Computed values

formula & space group & system & method & remark & result & observed \\
\hline
ZrGa2-type TiAl₂ & - & ε = +2.25% along [001], all other strain components zero & r²SCAN & - & DOS near EF (about ±0.2 eV) 0.401 states/eV per atom & - \\
YNbFe₄ & F4̄3m, No. 216 & - & PET-OMat-S (machine-learned potential) & - & longitudinal sound velocity vl (polycrystalline) 4.849 km s⁻¹; transverse wave speed cT in a polycrystalline solid 2.515 km s⁻¹; ΘD (elastic) 343.8 K & - \\
ZrTa2TiSi4 & Pmm2 & - & PET-OMAD-S (machine-learned potential) & doubtful: it relaxed to a cell whose proportions differ from the given one's by over 8% & atomic volume 16 Å³ per atom & - \\
LaSc₅Al₂O₁₂ & Cm, No. 8 & same cell size and shape as LaY₅Al₂O₁₂ & GGA-PBEsol & doubtful & direction-averaged hole mass mh (harmonic mean) 2.760 m_0 & - \\
Ga₃SbAs₂ & P3m1, No. 156 & - & MACE-MPA-0 (machine-learned potential) & - & atomic volume 26 Å³ per atom & - \\
TaGe2 & P6222 & - & GGA-PBE & - & enthalpy of formation -0.2 eV/atom & - \\
tetragonal YOCl & - & - & GGA-PBEsol & - & lowest zone-center optical phonon frequency (negative if imaginary) 98.54 cm-1; average ε∞ 4.429; directionally averaged long-wavelength refractive index 2.105; extraordinary minus ordinary refractive index -0.063 & - \\
Co₅Cu & P6̄2m, No. 189 & uniaxial [11̄00] strain of +2.4% & MEAM (force field) & - & E(ε) − E(0) 4.234 meV atom⁻¹; uniaxial normal stress (compression negative) 4.913 GPa & - \\
GaAl2Sb3 & P3m1 & +2.4% biaxial strain in the (10-10) plane & GGA-PBE & - & E(ε) − E(0) 10.43 meV atom⁻¹; mean in-plane normal stress in the tension-positive convention 2.217 GPa & - \\
ZnCdGeSiO₆ & R3, No. 146 & - & PET-OMat-S (machine-learned potential) & - & atomic volume 11 Å³ per atom & - \\
ordered InP₀.₅As₀.₅ & R3m, No. 160 & - & GGA-PBEsol & - & enthalpy of formation -0.2 eV/atom & - \\
SnHfO3 & R-3 & -1.5% biaxial strain in the (0001) plane & r2SCAN+rVV10 & - & direction-averaged hole mass mh (harmonic mean) 0.505 m_0; E(ε) − E(0) 5.579 meV atom⁻¹; mean in-plane normal stress in the tension-positive convention -3.425 GPa & - \\
pyrite-type PtSb2 & Pa-3 & - & GGA-PBEsol & - & atomic volume 22 Å³ per atom & volume 22.28 Å³/atom (diffraction) \\
matlockite (PbFCl) & P4/nmm & -3% biaxial strain in the (100) plane, other dimensions held & GGA-PBEsol & - & lowest zone-center optical phonon frequency (negative if imaginary) 53.06 cm-1; average ε∞ 4.969; directionally averaged long-wavelength refractive index 2.229 & unstrained PbFCl (matlockite, P4/nmm): refractive index 2.1 (at 589 nm) \\
Al2PAs & Ima2 & - & TPSS & - & effective mass of electrons 0.30 m_0 & - \\
MoW3S8 & Imm2 & +1.6% biaxial strain in the (001) plane, other dimensions held & PBE+D3(BJ) & - & calculated band gap 0.9 eV & Mo0.25W0.75S2 (alloy, P63/mmc): band gap 2.27 eV (1 layer, 300 K, scanning tunnelling spectroscopy) \\